Calculated properties

A neutral B monovacancy (site 1 of 2) in BN [P6̄m2] (36-atom cell) was studied in r2SCAN+rVV10, where its net spin magnetisation per cell equals 2.999 μ_B and its largest local spin magnetic moment μ_spin equals 0.592 μ_B.

A two-dimensional crystal of PbSb₂Te₄ [R3̄m] (2 layers) was studied in r2SCAN, where its electron affinity equals 4.28 eV.

A sheet of W2MoS5Se [Cm] (2 layers) was studied in PBE+D3(BJ) (remark: doubtful), where its electron affinity equals 4.15 eV.

Within HSE06@PBE, ordered Ge₀.₅Si₀.₅O₂ [Pmmm] is found to have a computed widest band gap in the vicinity of the Fermi level of 4.930 eV and a computed energy gap between occupied and unoccupied states of 4.930 eV.

Within PBE+D3(BJ), ZnGeBr6 [R3] is found to have a stiffness matrix element C33 of 22.42 GPa, a stiffness matrix element C44 of 4.69 GPa and a Hill-averaged Poisson ratio of 0.271.

Within PBEsol, a neutral Al vacancy (next to 2 Ag and 4 Al) in Hf4AuAgAl6 [C2/m] (36-atom cell, from the pure elements) is found to have a defect formation enthalpy ΔHf of 2.51 eV.

a (110)-oriented TaO₂ surface [I4₁/amd] (7.1 Å film) was studied in r2SCAN (remark: doubtful), where its work function φ equals 3.52 eV.

Neutral Sb on the Al site in InBAl₂Sb₄ [Pmm2] (32-atom cell) was studied in revPBE+D3(BJ), where its mean density of states in a window of roughly ±0.4 eV centred on EF equals 0.141 states/eV per atom.

Within PBEsol, a (001)-oriented SnGe₂O₆ surface [C2/c] (7.9 Å film) is found to have an electron affinity of 6.17 eV.

A neutral Cu interstitial defect in Nb₃Cl₈ [P3̄m1] (44-atom cell) was studied in PBE+D3(BJ) (remark: doubtful), where its mean density of states in a window of roughly ±0.4 eV centred on EF equals 0.234 states/eV per atom.

Within PET-OMat-S (machine-learned potential), neutral Cu on the Pt site in PtCu₃ [Pm3̄m] (32-atom cell, Cu-rich) is found to have a defect formation enthalpy ΔHf of -0.04 eV.

Within r2SCAN, substitutional O on the N site (next to 1 Hf and 5 Ti) in ordered Hf₀.₅Ti₁.₅N [Amm2] (1 in 8) is found to have a mean density of states in a window of roughly ±0.4 eV centred on EF of 0.462 states/eV per atom.

Within PBE+D3(BJ), a two-dimensional crystal of ordered NbS₁.₅Te₀.₅ [Pmn2₁] (2 layers) is found to have a mean density of states in a window of roughly ±0.2 eV centred on EF of 0.763 states/eV per atom.

Within LDA (VWN), a two-dimensional crystal of 2H-SnS₂ (2 layers) is found to have a harmonic average of the effective mass of holes over crystal directions of 0.429 mₑ.

a (112̄0)-oriented AlB₂ surface [P6/mmm] (6.0 Å film) was studied in PBEsol, where its surface formation energy equals 2.39 J/m2.

Within PBEsol, the (11-20) surface of CoNiCu2Al6 [P3m1] (8.1 Å film) is found to have an average nearest-neighbour interatomic distance of 2.391 angstrom, a film thickness (nucleus to nucleus) of 6.212 angstrom and a minimum interatomic distance of 2.301 angstrom.

GaAlNAs [Pmc21] was studied in SevenNet-l3i5 (machine-learned potential) (remark: doubtful: it relaxed to a cell whose proportions differ from the given one's by over 8%), where its formation enthalpy equals -0.41 eV atom⁻¹.

ordered Al₀.₇₅In₀.₂₅As [P4̄3m] was studied in r2SCAN, where its volume per atom equals 24.1 Å³/atom.

Within LDA, MnS₂ [Pa3̄] is found to have a mean density of states in a window of roughly ±0.4 eV centred on EF of 0.770 states/eV per atom, a spin polarization near the Fermi level of -94.65 % and a largest local spin magnetic moment μ_spin of 1.150 μ_B. When MnS2 (pyrite, Pa-3) is measured, the ordered moment is 5 μB (for Mn).

Within PBE, IrPtO₄ [P4̄2₁m] is found to have a volume per atom of 11.1 Å³/atom.

Within SevenNet-0 (machine-learned potential), LaCu2 [P6/mmm] is found to have a volume per atom of 20.6 Å³/atom. In experiments on LaCu2 (P6/mmm), the volume is 20.76 Å³/atom (diffraction).

TiCuAl₄ [P4/nmm] was studied in EAM (force field) (remark: doubtful: it relaxed to a cell whose proportions differ from the given one's by over 8%; without LO-TO splitting), where its highest-frequency Γ mode without LO–TO splitting equals 283 cm^-1.

Within r2SCAN, a (100)-oriented MgAg₃ surface [I4/mmm] (4.1 Å film) is found to have a mean density of states in a window of roughly ±0.2 eV centred on EF of 0.364 states/eV per atom.

Within LDA, AlGe₂TaO₈ [I4̄m2] is found to have a volumetric mass density of 6.473 g cm⁻³, an average nearest-neighbour interatomic distance of 1.773 angstrom, a cell parameter a of 6.294 angstrom, a c of 6.233 angstrom and a Ge–neighbour distance averaged over the 4 closest atoms of 1.738 angstrom.

A two-dimensional crystal of Sn₅ZnO₆ [Pmm2] (2 layers) was studied in LDA (remark: doubtful), where its valence band maximum below the vacuum level equals 4.43 eV.

Within r2SCAN+D3(BJ), Cl substituting for S (site 3 of 3) in Hf3Zr2S3Se7 [P3m1] (1 in 9) (remark: doubtful: the moment doesn't fit the electron count, so bands are partly filled on this k-mesh) is found to have a net spin magnetisation per cell of 0.518 μ_B and a largest local spin magnetic moment μ_spin of 0.067 μ_B.

Nb₂MoN₃ [P6̄m2] was studied in PBE (remark: doubtful), where its mean density of states in a window of roughly ±0.4 eV centred on EF equals 0.315 states/eV per atom.

a (100)-oriented Ba₃LaAs₂ surface [Immm] (9.3 Å film) was studied in PBEsol, where its computed energy band gap equals 0.00 eV.

Cs₂SnBrClI₄ [I4mm] was studied in SevenNet-l3i5+D3(BJ) (machine-learned potential), where its highest Γ-point phonon frequency of the simulation cell equals 242.0 cm^-1 and its mixing enthalpy with respect to I4/mmm Cs₂SnBr₂I₄ and I4/mmm Cs₂SnCl₂I₄ equals -0.057 meV/atom.

Li₉Ge₄ [P6₃/mmc] was studied in PBE+D3(BJ) (remark: doubtful: it includes the strain energy of another functional's geometry), where its formation enthalpy equals -0.41 eV atom⁻¹.

Within PBE, a (112̄0)-oriented NiAs-type VP surface (12.4 Å film) (remark: doubtful: it includes the strain energy of another functional's geometry) is found to have a surface formation energy of 1.93 J/m2.

A neutral Ga monovacancy (6-fold site) in α-Ga₄GeO₈ (26-atom cell, from the pure elements) was studied in PBEsol, where its defect formation enthalpy ΔHf equals 10.00 eV.